| Compound | Symmetry | Case | Theory | Remark | Highest-frequency Γ mode without LO–TO splitting [1/cm] | measured |
|---|---|---|---|---|---|---|
| LuPtP | #187 | in the YPtP lattice | PBEsol | without LO-TO splitting | 319 | - |
| delafossite cuprous aluminate | #166 | biaxially strained by +1.5% in the (10-10) plane, cell otherwise fixed | r2SCAN | without LO-TO splitting | 740 | unstrained CuAlO2 (rhombohedral delafossite, R-3m): highest zone-centre phonon = 767.2 cm⁻¹ (Raman spectroscopy) |
| HfZr2Cu | #123 | +1.6% (001) biaxial strain | PET-OMat-S (machine-learned potential) | without LO-TO splitting | 173 | - |
| carbon diselenide | #64 | under an applied pressure of 6 GPa | LDA | without LO-TO splitting | 1262 | - |